LaNaSSe₂Sr (space group Cmcm) | PBEsol | static dielectric constant: 19.4
Cs2SiP2 (space group Ibam) | r2SCAN | static dielectric constant: 9.4
MgBe$_{3}$Se$_{4}$ (space group P$\bar{4}$3m) | LDA | static dielectric constant: 8.0
orthorhombic LaGaO$_{3}$ (space group Pnma), -1.5% biaxial strain in the (001) plane | PBEsol | static dielectric constant: 26.2 [expt.: unstrained LaGaO3 (Pnma): static permittivity = 25 (single crystal)]
InLi₂RbBr₅Cl (space group No. 1), P = 2 GPa | r2SCAN | static dielectric constant: 6.4
Li$_{2}$MgGeS$_{2}$Se$_{2}$ (space group C2) | r2SCAN | static dielectric constant: 7.0
AgAlS$_{2}$ (space group P$\bar{4}$m2) | PBEsol | static dielectric constant: 8.3
LaInO$_{3}$ (space group P6$_{3}$/mmc), -3% uniaxial strain along [11-20], other dimensions held | PBEsol | static dielectric constant: 20.8 [expt.: unstrained LaInO3 (orthorhombic perovskite, Pnma): static permittivity = 23.7 (single crystal)]
Bi2TlO4F (space group C2/m) | r2SCAN | static dielectric constant: 39.5
Sr3Al2MoO9 (space group P-3m1) | r2SCAN | static dielectric constant: 25.4
InGaScP$_{3}$ (space group P6$_{3}$mc) | r2SCAN (remark: doubtful) | static dielectric constant: 12.5
K2CdSnS4 (space group I-42m), +1.5% biaxial strain in the (110) plane, other dimensions held | r2SCAN | static dielectric constant: 8.8
Ba2ScBiO6 (space group R-3) | PBEsol | static dielectric constant: 29.3
Sr$_{2}$Hf$_{3}$S$_{8}$ (space group C2/m), at 2 GPa | r2SCAN | static dielectric constant: 16.9
AcAgOSe (space group P4/nmm) | PBEsol (remark: doubtful) | static dielectric constant: 19.8
LiBeAs (space group P6$_{3}$/mmc) | PBEsol | static dielectric constant: 28.1
ilmenite-type LiNbO3 (space group R-3), +1% biaxial strain in the (0001) plane, other dimensions held | PBEsol | static dielectric constant: 24.4 [expt.: unstrained LiNbO3 (R3c): static permittivity = 28 (single crystal, along polar axis)]
Ga$_{2}$Si$_{2}$O$_{7}$ (space group C2/m) | r2SCAN (remark: doubtful: two programs disagree under PBEsol) | static dielectric constant: 12.4
Au$_{2}$HPS$_{4}$ (space group P1), +2% biaxial strain in the (001) plane | r2SCAN | static dielectric constant: 5.3
Zn$_{3}$Al$_{2}$S$_{5}$Se (space group R3), -1.5% biaxial strain in the (0001) plane, other dimensions held | r2SCAN | static dielectric constant: 8.0
CaO, +0.8% uniaxial strain along [110] | r²SCAN+D3(BJ) | static dielectric constant: 13.7 [expt.: unstrained CaO (NaCl type, Fm-3m): static permittivity = 12]
CsHF (space group C2/m) | PBEsol+D4 | static dielectric constant: 6.5
HfTeCl$_{2}$ (space group R3m) | PBEsol | static dielectric constant: 25.1
Rb$_{2}$SiF$_{2}$Cl$_{4}$ (space group C2/m) | PBEsol | static dielectric constant: 6.0
Cd$_{3}$S$_{2}$Se (space group Cmc2$_{1}$) | PBEsol (remark: doubtful) | static dielectric constant: 10.1
NaCu$_{2}$PSe$_{2}$S$_{2}$ (space group Fmm2) | PBEsol | static dielectric constant: 11.0
Ba$_{2}$CuO$_{2}$F (space group R$\bar{3}$m), -1% biaxial strain in the (0001) plane | r2SCAN | static dielectric constant: 10.9
In$_{4}$SnO$_{8}$ (space group C2/m), -0.8% uniaxial strain along [001] | r2SCAN | static dielectric constant: 10.2
LaAuO$_{3}$ (space group P2$_{1}$/m) | r2SCAN | static dielectric constant: 12.0
TiHf$_{2}$O$_{6}$ (space group P$\bar{3}$1m) | PBEsol (remark: doubtful: two programs disagree under PBEsol) | static dielectric constant: 152.7
zinc-blende CdS, +6.75% shear strain between [001] and [110] | r2SCAN | static dielectric constant: 9.2 [expt.: unstrained CdS (hexagonal, P63mc): static permittivity = 8.9 (single crystal)]
Pb2Ti3O8 (space group C2/m) | r2SCAN | static dielectric constant: 60.8